Simulation summary

YScIn2N4 (space group P2/m, monoclinic) was studied in MACE-MPA-0 (machine-learned potential), where its arithmetic mean of the Voigt and Reuss shear moduli equals 79.99 GPa, its E_VRH equals 202.0 GPa, its Poisson's ratio νH in the Hill approximation equals 0.263, its longitudinal acoustic velocity (polycrystalline average) equals 6.110 km/s, its transverse elastic wave velocity in the polycrystal equals 3.466 km/s and its Debye temperature from elastic constants equals 487.0 K.
Within DFT-PBEsol, W6C5 (space group C2/m, monoclinic) is found to have a formation enthalpy of 0.05 eV atom⁻¹.
La2Y2N3F3 (space group Pm, monoclinic) was studied in DFT-r2SCAN, where its average volume per atom equals 16.2 A^3/atom.
half-Heusler titanium nickel stannide (under biaxial strain of +0.75% in the (001) plane) was studied in SevenNet-0+D3(BJ) (machine-learned potential) (remark: without LO-TO splitting), where its ω_max(Γ) equals 210 cm^-1. In the lab, unstrained TiNiSn (F-43m) shows a highest zone-centre phonon of 255 cm⁻¹ (Raman spectroscopy).
Ag2CuSn (space group Pmn2_1, orthorhombic) was studied in DFT-PBEsol, where its lowest Γ-point phonon frequency excluding acoustic modes (imaginary reported as negative) equals 77.64 cm^-1.
ReSTe (space group R3m) (+1% biaxial strain in the (0001) plane) was studied in r²SCAN+D3(BJ), where its N(E) within ~0.2 eV of EF equals 0.792 states/eV per atom, its mean Fermi speed equals 2.898 10⁵ m/s, its energy difference ΔE with respect to the unstrained lattice equals 1.459 meV atom⁻¹ and its half-trace of the in-plane stress tensor (compression negative) equals 1.042 GPa.
Ga2AlN3 (space group P-3m1) was studied in PET-OMat-S (machine-learned potential), where its bulk modulus K equals 213 GPa.
Within PBEsol+SOC, Ta3WC4 (space group C2/m, monoclinic) (under biaxial strain of +3% in the (001) plane) is found to have a N(E) within ~0.2 eV of EF of 0.388 states/eV per atom.
InGaBiI (space group P63mc) was studied in PBE+D3(BJ), where its formation enthalpy equals -0.13 eV atom⁻¹.
Ge2BiAsTe5 (space group P3m1, trigonal) (30% unlike-species pairs, P3m1 ordering) was studied in MACE-MPA-0 (machine-learned potential) (remark: doubtful: it includes the strain energy of another functional's geometry), where its relative energy taking the P3m1 atomic ordering with 20% unlike-species pairs as zero equals 1.146 meV atom⁻¹.
Within DFT-r2SCAN, zircon-type LuVO4 (space group I41/amd) (+3% uniaxial strain along [001]) (remark: without LO-TO splitting) is found to have an ω_max(Γ) of 914 cm^-1. In experiments on unstrained LuVO4 (I41/amd), the highest zone-centre phonon is 900 cm⁻¹ (single crystal, polarized micro-Raman spectroscopy).
Within DFT-PBE, scandium orthotantalate (ScTaO4) (space group P-4m2, tetragonal) is found to have a harmonic mean of the directional hole effective masses of 1.305 m_0.